Calculated properties

* CdGeSb2Se5 in P3m1, trigonal: rev-vdW-DF2 lattice parameter a 4.060 Å, lattice parameter c 15.94 Å, ρ_calc 6.009 g/cm3, average nearest-neighbor distance 2.819 Å, smallest first-neighbour distance of cadmium 2.833 Å, d_max from Cd to its first coordination shell 2.848 Å
* NiPd2Si6 in P-3m1, trigonal: PET-OMat-S (machine-learned potential) (remark: doubtful: it relaxed to a cell whose proportions differ from the given one's by over 8%) Hill-averaged shear modulus GH 31.48 GPa, polycrystalline Young's modulus (Hill) 87.17 GPa, second-order elastic constant C11 174.5 GPa, second-order elastic constant C12 100.0 GPa, second-order elastic constant C13 101.9 GPa, second-order elastic constant C33 176.8 GPa
* ordered Ba0.5Ca0.5ZrO3 in Fm-3m, cubic: WC volume 14.3 Å³ per atom
* Chevrel-phase SnMo6S8, +0.8% (10-10) biaxial strain: PBEsol energy relative to the unstrained structure 1.010 meV/atom, average in-plane stress (σxx + σyy)/2 (tensile > 0) 1.206 GPa
* NbTaCN in Cm, monoclinic, +2.4% uniaxial strain parallel to [100]: optB88-vdW density of states N(E) averaged over approximately EF ± 0.2 eV 0.530 states/eV per atom, average vF 3.307 10⁵ m/s, energy relative to the unstrained structure 7.927 meV/atom, uniaxial stress σ (positive in tension) 9.197 GPa
* ZrOSe in F-43m: PBE (remark: without LO-TO splitting) top zone-centre optical mode 260 1/cm
* WMoTe4 in Cc: PET-OMat-S (machine-learned potential) (remark: doubtful: it includes the strain energy of another functional's geometry) formation energy -0.17 eV per atom
* cubic cesium lead bromide in Pm-3m, cubic, at 1.5 gigapascals: revPBE+SOC volume 41.7 Å³ per atom; vs observed: CsPbBr3 (Pm-3m) at ambient pressure: volume = 40.45 Å³/atom (diffraction)
* magnesium oxide (MgO) in P4_2/mnm, tetragonal, same cell size and shape as ZnO: LDA bulk modulus B0 126 GPa; vs observed: unstrained MgO (Fm-3m): bulk modulus = 162.8 GPa (single crystal, adiabatic, ultrasonic)
* V3Lu3Sb4 in I-43d, cubic: PBE volume 25.1 Å³ per atom
* In2Ga3AlP6 in P3m1: PBEsol reciprocal of the direction-averaged inverse hole effective mass 0.289 mₑ, Hill-averaged shear modulus GH 41.78 GPa, polycrystalline Young's modulus (Hill) 106.2 GPa, second-order elastic constant C11 136.0 GPa, second-order elastic constant C12 51.11 GPa
* RuAl in P-6m2: PBE density of states N(E) averaged over approximately EF ± 0.2 eV 0.543 states/eV per atom, average vF 6.118 10⁵ m/s
* ScYAl4N6 in Cm: PBEsol formation energy -1.56 eV per atom
* Pd3Ge in Pm-3m, cubic: WC (remark: doubtful) density of states N(E) averaged over approximately EF ± 0.2 eV 0.278 states/eV per atom
* rock-salt tantalum carbide in Fm-3m, cubic, at 3 gigapascals: PBEsol density of states N(E) averaged over approximately EF ± 0.2 eV 0.310 states/eV per atom, average vF 9.664 10⁵ m/s, polycrystalline Young's modulus (Hill) 580.0 GPa, second-order elastic constant C11 809.9 GPa, second-order elastic constant C12 133.0 GPa, second-order elastic constant C44 184.3 GPa; vs observed: TaC (B1, Fm-3m) at ambient pressure: C11 = 550 GPa (single crystal, neutron data), C12 = 150 GPa (single crystal, neutron data), C44 = 153 GPa (single crystal, ultrasonics); TaC (Fm-3m) at ambient pressure: Young's modulus = 560 GPa
* MnS2 in Pnnm, +1.5% uniaxial strain along [100]: PBEsol (remark: doubtful) density of states N(E) averaged over approximately EF ± 0.2 eV 0.268 states/eV per atom
* CdAgMg2 in Fm-3m, cubic: PBEsol lowest optical-branch frequency at the BZ center (negative for an imaginary mode) 79.48 1/cm
* TaHfN2 in P-6m2, hexagonal, at 8 gigapascals: LDA volume 10.4 Å³ per atom
* ordered ZnS0.6Se0.2Te0.2 in Imm2, orthorhombic, -0.5% (001) biaxial strain: PBEsol electron band mass 0.13 mₑ
* AlIn2Sb3 in P3m1, trigonal, -2% uniaxial strain parallel to [11-20]: LAK calculated lowest direct bandgap 0.352 eV
* CdLiCsF4 in P4/mmm, tetragonal: HSE06 calculated Eg 4.98 eV
* NbSiC2 in P-4m2, tetragonal: PBE second-order elastic constant C13 141.9 GPa, second-order elastic constant C33 300.2 GPa, second-order elastic constant C44 59.89 GPa
* PdSeO3, sheet, +3% biaxial strain in its plane: r²SCAN E_vac − E_VBM 5.74 eV
* Ga2ScInO6 in R3, -1% biaxial strain in the (0001) plane: r²SCAN energy relative to the unstrained structure 2.895 meV/atom, average in-plane stress (σxx + σyy)/2 (tensile > 0) -4.253 GPa
* molybdenum diselenide (MoSe2), two-dimensional (2D) nanosheet: PBE lowest optical-branch frequency at the BZ center (negative for an imaginary mode) 143.7 1/cm
* NiPtTi2Si2 in Pmn2_1, orthorhombic, +0.75% (010) biaxial strain: PBEsol lattice parameter a 3.728 Å, lattice parameter b 6.156 Å, lattice parameter c 7.228 Å, ρ_calc 8.123 g/cm3, average nearest-neighbor distance 2.433 Å, smallest first-neighbour distance of nickel 2.352 Å
* MoTaC2 in P4/mmm, tetragonal, +2% uniaxial strain parallel to [110]: AM05 calculated Eg 0.00 eV
* Nb4C3 in R-3m, rhombohedral, under uniaxial strain of -1.5% in the [11-20] direction, other dimensions fixed: MEAM (force field) energy relative to the unstrained structure 4.132 meV/atom, uniaxial stress σ (positive in tension) -6.906 GPa
* ordered Mg0.5Zn0.5Al2O4 in F-43m, cubic, +3.6% (001) biaxial strain: RPBE+D3 calculated Eg 4.08 eV
* Ga3PAs2 in P3m1, P3m1 order with 17% unlike pairs: PBEsol energy relative to the ordered P63mc structure 0.006 meV/atom
* SnInCu2Au2 in I4mm, tetragonal, +1.12% shear deformation between [110] and [001]: r²SCAN density of states N(E) averaged over approximately EF ± 0.2 eV 0.289 states/eV per atom, energy relative to the unstrained structure 0.243 meV/atom, shear component of the stress tensor 0.415 GPa
* 2H-silicon carbide in P6_3mc, hexagonal, starting from the wurtzite structure: WC second-order elastic constant C33 544.6 GPa, second-order elastic constant C44 154.0 GPa